Computed values

- C49 HfGe2, -3% biaxial strain in the (010) plane: vdW-DF3-opt1 cell volume per atom 16.9 Å^3/atom [observed: unstrained HfGe2 (Cmcm): volume = 18.03 Å³/atom (diffraction)]
- BaAgAl6 (space group P4/mmm, tetragonal): HSE06 calculated E_g 0.00 eV
- KAgCdSeS (space group P-1, triclinic): SOGGA formation energy from the elements -0.59 eV atom⁻¹
- InGa2Al2P3Sb2 (space group Cm, monoclinic): HSE06 average distance d_avg from Ga to the 4 nearest atoms 2.488 Å, average distance d_avg from In to the 4 nearest atoms 2.701 Å
- K2Na2MgZn3P4 (space group Fmm2, orthorhombic), +3% uniaxial strain along [100]: HSE06 d_max from P to its first coordination shell 2.600 Å, avg. transverse strain ε_T -1.023 %
- LaYZn2In2 (space group P-3m1, trigonal): PBEsol cell volume per atom 23.4 Å^3/atom
- In2GaPSb2 (space group P-4m2): B3PW91 calculated min. direct gap 0.651 eV
- TaNbN2 (space group Pmma, orthorhombic): HSE06 (remark: without LO-TO splitting) highest optical phonon frequency at Γ 702 cm-1
- CdZn4SSe4 (space group R3m, rhombohedral): vdW-DF3-opt1 formation energy from the elements -0.66 eV atom⁻¹
- LuCuSn (space group P6_3mc, hexagonal): r2SCAN cell volume per atom 20.4 Å^3/atom
- PbHfSe3 (space group P-1, triclinic): PET-MAD-S 1.6 (machine-learned potential) cell volume per atom 28.7 Å^3/atom
- Au2CuSn (space group Pm, monoclinic): MACE-MPA-0 (machine-learned potential) (remark: without LO-TO splitting) highest optical phonon frequency at Γ 182 cm-1
- AlPS4 (space group I-4, tetragonal): rev-vdW-DF2 cell volume per atom 22.0 Å^3/atom [observed: AlPS4 (P222): volume = 23.99 Å³/atom (diffraction)]
- Sn4STe3 (space group R-3m, rhombohedral), -1% uniaxial strain along [11-20]: PBEsol cell volume per atom 28.9 Å^3/atom
- Y4InZn (space group P4/mmm, tetragonal): OFR2 electronic density of states near the Fermi level (within about 0.2 eV) 1.173 states/eV per atom
- Ti2Bi (space group I4/mmm, tetragonal), +3% biaxial strain in the (100) plane: r2SCAN minimum optical phonon frequency ω_min at the Γ point (imaginary modes negative) 65.24 cm-1
- YBiO2F2 (space group P-4m2, tetragonal): r2SCAN photon energy at which the absorption coefficient reaches 10 μm⁻¹ 4.278 eV, R(589 nm) 13.51 %, refractive index at 589 nm 2.162, optical extinction coefficient at a wavelength of 589 nm 0.000, refractive index at 193 nm 2.269, optical extinction coefficient at a wavelength of 193 nm 1.342
- Mo6RuCo (space group Pm-3, cubic): HSE06 magnetic moment per atom 0.52 Bohr magnetons per atom
- AgCu2AsTe4 (space group I-42m, tetragonal), -0.8% biaxial strain in the (001) plane: PBEsol electronic density of states near the Fermi level (within about 0.2 eV) 0.316 states/eV per atom, E_strained − E_unstrained 0.612 meV per atom, average in-plane normal stress (+ tensile, − compressive) -0.457 GPa
- CaZrP2O8 (space group C2/m, monoclinic), on the lattice of SrZrP2O8: r2SCAN (remark: without LO-TO splitting) highest optical phonon frequency at Γ 1190 cm-1
- Sr2PdCu (space group R3m, rhombohedral): LDA electronic density of states near the Fermi level (within about 0.2 eV) 0.644 states/eV per atom, average band velocity magnitude at E_F 4.525 10⁵ m/s
- CuAl2-type Zr2Ni: r2SCAN (remark: without LO-TO splitting) highest optical phonon frequency at Γ 208 cm-1
- TiPt2Ga (space group P6_3/mmc, hexagonal): BLYP electronic density of states near the Fermi level (within about 0.2 eV) 0.625 states/eV per atom
- CaPdCu4 (space group F-43m, cubic), on the lattice of CaPdAg4: HISS calculated E_g 0.00 eV
- Ge3Si2C (space group I-4m2, tetragonal), at 10 GPa: r2SCAN lattice parameter along the a axis 3.593 Å, c-axis lattice parameter 15.42 Å, mass per unit volume 4.773 g/cm3, average nearest-neighbor distance ⟨d_NN⟩ 2.176 Å, min. Si–1NN distance 2.279 Å, d_max from Si to its first coordination shell 2.289 Å
- Ag4Sn2SeS3Te2 (space group P1, triclinic): r2SCAN electron band mass 0.08 m₀
- LuSb2O4Cl (space group P4/mmm, tetragonal), +0.8% biaxial strain in the (100) plane: r2SCAN+D3(BJ) cell volume per atom 15.2 Å^3/atom
- YSeI (space group Pmmn): LDA calculated min. direct gap 1.889 eV
- Sb2Se2Te (space group R3m, rhombohedral): HISS calculated E_g 0.68 eV
- Sr4Bi2O (space group I4mm, tetragonal): PBEsol lattice parameter along the a axis 4.962 Å, c-axis lattice parameter 17.52 Å, mass per unit volume 6.037 g/cm3, average nearest-neighbor distance ⟨d_NN⟩ 2.877 Å
- MoSi2-type Au2Al, +1% biaxial strain in the (001) plane, other dimensions held: HSE12 calculated E_g 0.00 eV [observed: unstrained Au2Al (phase not stated): band gap = 0 eV (metallic, no gap)]
- Ca2TiO4 (space group I4/mmm, tetragonal), on the lattice of Ca2SiO4: HSE06 calculated E_g 3.91 eV